{"formula": "Sn3SiO8", "sg": "P3m1", "xc": "PBEsol", "average volume per atom [Å^3/atom]": 25.3}
{"formula": "ZrTiAg", "sg": "P4/nmm", "xc": "LDA", "average volume per atom [Å^3/atom]": 17.9}
{"formula": "MgHg2STe2", "sg": "Cm", "xc": "PBEsol", "average volume per atom [Å^3/atom]": 30.5}
{"formula": "Pt2Ag", "sg": "P-3m1", "xc": "PBEsol", "average volume per atom [Å^3/atom]": 15.4}
{"formula": "Ba4Sr4SiGe3", "sg": "P-43m", "xc": "HSE06", "average volume per atom [Å^3/atom]": 40.7}
{"formula": "Zr2IClBr4", "sg": "Amm2", "xc": "r2SCAN+D3(BJ)", "average volume per atom [Å^3/atom]": 32.2}
{"formula": "Sc2IrCoGa4", "sg": "Amm2", "xc": "r2SCAN", "average volume per atom [Å^3/atom]": 16.0}
{"formula": "θ-CuGa2", "sg": "P4/mmm", "xc": "PBEsol", "average volume per atom [Å^3/atom]": 14.9, "expt.": "volume 15.59 Å³/atom (diffraction)"}
{"formula": "LiCdInTeSe2", "sg": "P1", "xc": "r2SCAN", "average volume per atom [Å^3/atom]": 29.2}
{"formula": "NiPtS2", "sg": "I4122", "xc": "PET-OMat-S (machine-learned potential)", "average volume per atom [Å^3/atom]": 17.4}
{"formula": "La2Rh2Ga", "sg": "Cmce", "xc": "r2SCAN", "average volume per atom [Å^3/atom]": 22.0}
{"formula": "Ni2AlSi2Ge", "sg": "P21", "xc": "SevenNet-l3i5 (machine-learned potential)", "average volume per atom [Å^3/atom]": 13.7}
{"formula": "FrAsH", "sg": "C2/m", "xc": "r2SCAN", "average volume per atom [Å^3/atom]": 31.2}
{"formula": "Heusler VRu2Ga", "xc": "r2SCAN+SOC", "average volume per atom [Å^3/atom]": 13.3}
{"formula": "Sc6IrSe2", "sg": "P-62m", "xc": "r2SCAN", "average volume per atom [Å^3/atom]": 20.2}
{"formula": "VCo2Sn3", "sg": "Cmmm", "xc": "r2SCAN", "average volume per atom [Å^3/atom]": 18.8}
{"formula": "Cd5HgSe6", "sg": "P31m", "xc": "r2SCAN", "average volume per atom [Å^3/atom]": 29.1}
{"formula": "cadmium metastannate (CdSnO3)", "sg": "P21/m", "xc": "HSE06", "average volume per atom [Å^3/atom]": 15.0}
{"formula": "Rh5Si3", "sg": "Pbam", "xc": "MACE-MPA-0 (machine-learned potential)", "average volume per atom [Å^3/atom]": 13.5}
{"formula": "Ir12CoRu2", "sg": "I4/m", "xc": "PBEsol", "average volume per atom [Å^3/atom]": 13.7}
{"formula": "HgVO3", "sg": "P-1", "xc": "rVV10", "average volume per atom [Å^3/atom]": 14.9}
{"formula": "Mg4Au3Ga", "sg": "P4/mmm", "xc": "PET-OMat-S (machine-learned potential)", "average volume per atom [Å^3/atom]": 18.2}
{"formula": "HgBi2", "sg": "P-3m1", "xc": "PET-MAD-S 1.6 (machine-learned potential)", "average volume per atom [Å^3/atom]": 33.4}
{"formula": "Nb4SnC2S", "sg": "P-6m2", "xc": "PET-OMat-S (machine-learned potential)", "average volume per atom [Å^3/atom]": 15.1}